Formula, Space group, Case, Theory, Remark, Result, measured
La₂BiTe, "R3̄m, No. 166", "Br substituting for Te (Br_Te), 1 of 7 replaced", r²SCAN+SOC, -, density of states within about 0.4 eV of the Fermi level 0.507 states/eV per atom, -
Zn₂Hg₂SSeTe₂, "Pmm2, No. 25", -, PET-OMat-S (machine-learned potential), -, volume 29.0 Å³ per atom, -
Li₂BeGe, "F4̄3m, No. 216", -, DFT (PBEsol), -, volume 12.0 Å³ per atom, -
Sc₂HfRu₃ (101) surface, "P4/mmm, No. 123", 6.0-Å-thick slab, r2SCAN meta-GGA, -, calculated band gap 0.00 eV, -
Cs₂NaLiGe₂F₁₂, "C2, No. 5", -, rSCAN, doubtful: it includes the strain energy of another functional's geometry, energy of mixing from CsLiGeF6 and CsNaGeF6 in the P312 structure 2.648 meV/atom, -
Sc₃PtZn₃Si₂, "P6̄2m, No. 189", -, r2SCAN meta-GGA, -, volume 16.8 Å³ per atom, -
PtAg2, P-3m1, "(10-11) surface, 11.4 Å film", DFT-LDA, -, density of states within about 0.2 eV of the Fermi level 0.399 states/eV per atom, -
BaSrSeTe, R3m, "(11-20) surface, 7.0 Å film", HSE06 hybrid DFT, -, calculated band gap 1.86 eV, -
ScCoP, "P31m, No. 157", "neutral missing Co atom (v_Co), cell size N_atoms = 27", rMS-RPBEl, -, density of states within about 0.4 eV of the Fermi level 0.339 states/eV per atom; spin polarisation near the Fermi level -22.61 %; net spin moment of the cell 8.144 μB; largest spin moment on one atom 1.178 μB, -
Mg₂IrCu₃, "R3̄m, No. 166", "neutral antisite Ir on the Mg sublattice (Ir_Mg), pure-element reservoirs, 24-atom supercell", vdW-DF2, doubtful: it includes the strain energy of another functional's geometry, formation energy 1.18 eV, -
fluorite-type PtSn₂ (311) surface, "Fm3̄m, No. 225", 5.8-Å-thick slab, DFT (PBEsol), -, calculated band gap 0.00 eV, -
ordered Mg₀.₅Zn₀.₅Sc (110) surface, "P4/mmm, No. 123", 9.4-Å-thick slab, DFT (PBEsol), -, density of states within about 0.2 eV of the Fermi level 1.341 states/eV per atom, -
VMoSi, "P6̄2m, No. 189", -, BEEF-vdW, -, formation energy -0.37 eV per atom, -
TaSi₂C₃, "Cmc2₁, No. 36", -, r2SCAN meta-GGA, -, formation energy -0.08 eV per atom, -
WMo₃S₇Te, "Pm, No. 6", "Bi substituting for Mo (Bi_Mo) (site 2 of 3), 1 of 12 replaced", N12, "doubtful: the moment doesn't fit the electron count, so bands are partly filled on this k-mesh", net spin moment of the cell 0.544 μB; largest spin moment on one atom 0.057 μB, -
LaPtRhGe₂ (100) surface, "P4/nmm, No. 129", 8.5-Å-thick slab, BEEF-vdW, -, density of states within about 0.2 eV of the Fermi level 0.665 states/eV per atom, -
BeCdHgTe₃ (010) surface, "Cm, No. 8", 6.5-Å-thick slab, HISS+SOC, -, calculated smallest direct gap 2.373 eV, -
ordered SnSe₀.₂₅S₀.₇₅, "Cm, No. 8", -, M06-SX, -, calculated band gap 0.93 eV, "SnSe0.25S0.75 (alloy, orthorhombic, Pnma): smallest direct gap = 1.2 eV (film, UV-Vis transmission)"
AuIn₃ (100) surface, "Pmmn, No. 59", 10.4-Å-thick slab, DFT (PBEsol), -, density of states within about 0.2 eV of the Fermi level 0.426 states/eV per atom, -
CdNb₂O₆, "Amm2, No. 38", -, DFT (PBEsol), -, electron effective mass 1.24 electron masses, -
Rh₃Pt₇, -, "(100)-oriented slab, film thickness ~14 Å, {110}-oriented with respect to the parent cubic axes, Pd in place of the outermost Pt", HSE06 hybrid DFT, -, work function 4.67 eV, -
ordered Ge₀.₅Si₄.₅C, "Pmm2, No. 25", "neutral missing Si atom (v_Si) (site 9 of 9), cell size N_atoms = 48", r²SCAN+D3(BJ)-ATM, -, density of states within about 0.4 eV of the Fermi level 0.086 states/eV per atom, -
Ba₂CaAg₂S₄ (010) surface, "C2/m, No. 12", 8.1-Å-thick slab, HSE12, -, ionization energy 4.57 eV, -
CdCrF6, R-3, "Bi substituting for Cd, 1 in 4", r²SCAN+rVV10, -, calculated gap between filled and empty levels 0.000 eV, -
Y₄RuIr, "C2/c, No. 15", "Au substituting for Ir (Au_Ir), 1 of 4 replaced", optB88-vdW, doubtful: it includes the strain energy of another functional's geometry, substitution energy 0.48 eV, -
stannite Cu₂ZnSnS₄, -, "Ru substituting for Sn (Ru_Sn), 1 of 4 replaced", r²SCAN+rVV10, -, substitution energy 1.25 eV, -
Rb₃KCu₂P₂, "Pm, No. 6", "neutral missing Rb atom (v_Rb) (site 2 of 3), pure-element reservoirs, 32-atom supercell", r2SCAN meta-GGA, -, formation energy 1.01 eV, -
TiAs (001) surface, "P2₁3, No. 198", 5.0-Å-thick slab, r²SCAN+SOC, -, calculated band gap 0.00 eV, "bulk TiAs (P63/mmc): band gap = 0 eV (metallic, no gap)"
Ti₃Ru₂, "P4/mmm, No. 123", -, r²SCAN+rVV10, -, volume 14.8 Å³ per atom, -
Ta₄Mo₃ (100) surface, "C2/m, No. 12", 10.1-Å-thick slab, SCAN+rVV10, doubtful: it includes the strain energy of another functional's geometry, surface energy 3.27 J/m², -
MgZn₂O₃, "I4̄m2, No. 119", "neutral interstitial H (Hᵢ), pure-element reservoirs, 30-atom supercell", r²SCAN+D3(BJ), doubtful: it includes the strain energy of another functional's geometry, formation energy 1.70 eV, -
ZrSnS₂Te₂, -, "Br substituting for S (Br_S) (next to 2 Sn and 1 Zr) in a sheet, 1 of 12 replaced", SOGGA, -, substitution energy -0.49 eV, -